Computed values

Task: estimate the GGA-PBEsol result for the (001) scheelite-type zirconium germanate surface (13.2 Å film).
Answer: valence band maximum below the vacuum level 7.56 eV

Task: estimate the r²SCAN result for the (100) In₃AsSb₂ surface (space group I-4m2, #119) (4.5 Å film).
Answer: mean nearest-neighbour distance 2.703 Å, vertical distance between the film's topmost and bottommost nuclei 3.285 Å and min. internuclear distance 2.585 Å

Task: estimate the r²SCAN result for gallium nitride.
Answer: calculated maximum gap around the Fermi energy 2.115 eV and calculated energy of the lowest unoccupied state relative to the highest occupied state 2.115 eV
As measured, it has a band gap of 3.5 eV (wurtzite).

Task: estimate the MACE-MPA-0 (machine-learned potential) result for Ga4As2BrCl (space group Pm) (remark: doubtful: it relaxed to a cell whose proportions differ from the given one's by over 8%).
Answer: G_VRH 9.87 GPa, Young's modulus (Voigt–Reuss–Hill average) 25.20 GPa, maximum zone-centre vibrational frequency of the computational cell 235.0 cm⁻¹, energy of mixing ΔE_mix (reference states: Ga₂AsCl and Ga₂AsBr, both in space group Pmn21) 1.586 meV atom⁻¹, polycrystalline Poisson's ratio ν (Hill average) 0.277 and speed of sound (longitudinal, polycrystalline) 2.909 km s⁻¹

Task: estimate the PET-OMAD-S (machine-learned potential) result for ZrSnSe₄ (space group P2/m, #10) (remark: doubtful: it includes the strain energy of another functional's geometry).
Answer: formation enthalpy -0.79 eV per atom

Task: estimate the DFT-LDA result for the (11-20) surface of MgCd2ZnO4 (space group P3m1) (5.1 Å film) (remark: doubtful: it includes the strain energy of another functional's geometry).
Answer: surface energy 1.23 J m⁻²

Task: estimate the PET-OMat-S (machine-learned potential) result for Si₂GeC (space group P-4m2, #115).
Answer: K_0 113 GPa

Task: estimate the RPBE result for TiTaW₂ (space group P-3m1, #164).
Answer: electronic density of states near the Fermi level (within about 0.4 eV) 1.023 states/eV per atom